- hexagonal GaAlHf6P (P-6): DFT-PBEsol energy of formation -0.63 eV per atom
- rhombohedral Ni12LaB6 (R-3m): DFT-PBEsol volume 10.0 Å³ per atom [lab value: Ni12LaB6 (Cmc21): volume 10.37 Å³/atom (diffraction)]
- orthorhombic Ga4La3 (Immm): DFT-r2SCAN density of states within about 0.2 eV of the Fermi level 0.574 states/eV per atom
- Ba2CuCl6 (I4/mmm): PBEsol+DMFT largest lasting moment of a d shell in the paramagnet 0.079 μB, largest instantaneous moment of a d shell 0.480 μB, mass enhancement of the quasiparticles 1.052